Simulation summary

We ran r2SCAN+rVV10 on orthorhombic Ta7BiP (No. 59) and found that its V/N is 18.9 Å³ per atom.

We ran HSE on Ti3SiO8 (P21/c) and found that its V/N is 9.6 Å³ per atom.

When cubic Ti4Ni3Sn4 (No. 215) is calculated with r²SCAN, the V/N is 18.2 Å³ per atom.

When orthorhombic Ca3RhBi3 (No. 63) is calculated with r²SCAN, the V/N is 30.5 Å³ per atom.

We ran r²SCAN on monoclinic Ca2Mn2C3 (No. 12) and found that its V/N is 13.6 Å³ per atom.

When trigonal PtTiTe2 (No. 156) is calculated with r2SCAN+rVV10, the V/N is 26.0 Å³ per atom.

When KIrO4 (I41/amd) is calculated with r²SCAN, the V/N is 18.2 Å³ per atom.

We ran r²SCAN on tetragonal CoSiO4 (No. 82) and found that its V/N is 17.1 Å³ per atom.

When monoclinic Mn2CoB (No. 12) is calculated with r²SCAN, the V/N is 10.6 Å³ per atom.

When orthorhombic MnFeGe (No. 62) is calculated with r²SCAN, the V/N is 13.3 Å³ per atom.

When Nb3MoO8 (Cm) is calculated with r2SCAN+U, the V/N is 13.9 Å³ per atom.

We ran r²SCAN on monoclinic tantalum(IV) oxide (No. 14) and found that its V/N is 11.7 Å³ per atom. As measured, TaO2 (I41/a) has a volume of 11.31 Å³/atom (diffraction).

We ran r2SCAN+U on CdInSnMoO6 (R3) and found that its V/N is 12.5 Å³ per atom.

When tetragonal Sc2W (No. 129) is calculated with r²SCAN, the V/N is 21.9 Å³ per atom.

When tetragonal AgCu2PO4 (No. 85) is calculated with r2SCAN+rVV10, the V/N is 11.6 Å³ per atom.

We ran r2SCAN+U on CrSbO4 (Pna21) and found that its V/N is 10.6 Å³ per atom.

We ran r2SCAN+rVV10 on monoclinic NiSnTe3 (No. 12) and found that its V/N is 26.8 Å³ per atom.

We ran r2SCAN+U on orthorhombic CaBiFeO4 (No. 29) and found that its V/N is 13.8 Å³ per atom.

We ran r2SCAN+rVV10 on orthorhombic Ag2Zn3SiAs4 (No. 51) and found that its V/N is 20.1 Å³ per atom.

When Na2Mg3Pb2 (Ibam) is calculated with r²SCAN, the V/N is 25.7 Å³ per atom.

When FeCo (P63/mmc) is calculated with r²SCAN, the V/N is 11.6 Å³ per atom. Experimentally, FeCo (Pm-3m) has a volume of 11.66 Å³/atom (diffraction).

When orthorhombic In2WO5(O2) (No. 33) is calculated with r2SCAN+rVV10, the V/N is 11.8 Å³ per atom.

When orthorhombic Ga2WN4 (No. 31) is calculated with r²SCAN, the V/N is 13.6 Å³ per atom.

We ran r²SCAN on monoclinic YScZrO5 (No. 14) and found that its V/N is 12.6 Å³ per atom.

When triclinic ZnSc2CrO6 (No. 2) is calculated with r2SCAN+U, the V/N is 11.9 Å³ per atom.

When monoclinic MgAg4Bi2 (No. 12) (nonmagnetic calculation) is calculated with r2SCAN+rVV10, the V/N is 22.2 Å³ per atom.

We ran r2SCAN+rVV10 on Ti2Ni3Bi3 (P-31m) and found that its V/N is 19.3 Å³ per atom.

We ran r²SCAN on trigonal Zr5O3 (No. 165) and found that its V/N is 14.9 Å³ per atom.

We ran r²SCAN on monoclinic RbSr2AsI2 (No. 12) and found that its V/N is 47.2 Å³ per atom.

We ran r2SCAN+rVV10 on triclinic LaWO5 (No. 2) and found that its V/N is 12.9 Å³ per atom.

We ran r2SCAN+U on rhombohedral Fe5AlMo2O12 (No. 146) and found that its V/N is 10.4 Å³ per atom.

We ran r2SCAN+U on orthorhombic CaVO3 and found that its V/N is 10.8 Å³ per atom.